Calculated properties

crystal  space group  system  method  remark  formation energy [eV per atom]  experimental value
GeTaCSn  P3m1  -  PET-OMAD-S (machine-learned potential)  -  0.64  -
ScBN2  Pmm2  -  SevenNet-l3i5 (machine-learned potential)  doubtful: it includes the strain energy of another functional's geometry  -0.79  -
LiV<sub>2</sub>O<sub>4</sub>  #11  -  r2SCAN  doubtful: it includes the strain energy of another functional's geometry  -2.56  -
AuGaSe<sub>2</sub>  #164  -  r2SCAN  -  -0.12  -
Na<sub>2</sub>MnVO<sub>4</sub>  #12  -  PBE+U  -  -2.18  -
Ti<sub>4</sub>PtSi<sub>3</sub>  #6  -  PBEsol  doubtful: it includes the strain energy of another functional's geometry  -0.77  -
CsCl-type MnHg  -  -  r2SCAN  doubtful: it includes the strain energy of another functional's geometry  0.03  formation enthalpy -1 kcal/mol
Cu<sub>8</sub>Sb<sub>3</sub>As  #99  -  PBE  doubtful: it includes the strain energy of another functional's geometry  0.04  -
Sr<sub>2</sub>ZrTiO<sub>6</sub>  #87  -  LDA  doubtful: it includes the strain energy of another functional's geometry  -3.59  -
griceite (lithium fluoride)  -  -  r2SCAN  doubtful: it includes the strain energy of another functional's geometry  -3.13  formation enthalpy -616 kJ/mol (298 K)
delafossite LaCuO<sub>2</sub>  #166  -  MACE-MPA-0 (machine-learned potential)  -  -2.48  -
WMoO<sub>5</sub>  #12  C2/m ordering, 71% unlike pairs  PBEsol  -  -2.09  -
NaBa4Bi3O  I4/mcm  -  LDA  doubtful: it includes the strain energy of another functional's geometry  -1.43  -
orthorhombic zinc germanium dinitride  -  -  PBEsol  -  -0.30  -
L12 Pt<sub>3</sub>Ag  #221  -  RPBE  doubtful: it includes the strain energy of another functional's geometry  0.07  -
Sc<sub>2</sub>BiAlO<sub>6</sub>  #187  -  MACE-MPA-0+D3(BJ) (machine-learned potential)  -  -2.77  -
HfSiC<sub>2</sub>  #8  -  LDA  -  -0.13  -
Ni3Al  P63/mmc  -  revPBE  doubtful: it includes the strain energy of another functional's geometry  -0.39  Ni3Al (L1_2, Pm-3m): formation enthalpy -36.6 kcal/mol
TaMnFe<sub>4</sub>  #186  -  PBE  doubtful: it includes the strain energy of another functional's geometry  -0.08  -
sinoite (disilicon dinitride oxide)  -  -  PW91  doubtful: it includes the strain energy of another functional's geometry  -1.59  formation enthalpy -888 kJ/mol (powder, 298.15 K, Knudsen-cell mass spectrometry)
TlAlPAs  #160  -  PET-OMAD-S (machine-learned potential)  -  -0.11  -
TaRe<sub>3</sub>S<sub>4</sub>Te<sub>4</sub>  #160  -  r2SCAN  -  -0.55  -
NaAsF<sub>4</sub>  #166  -  PBE  -  -2.19  -
La2Ni2GaAs  Imm2  -  LDA  doubtful: it includes the strain energy of another functional's geometry  -0.79  -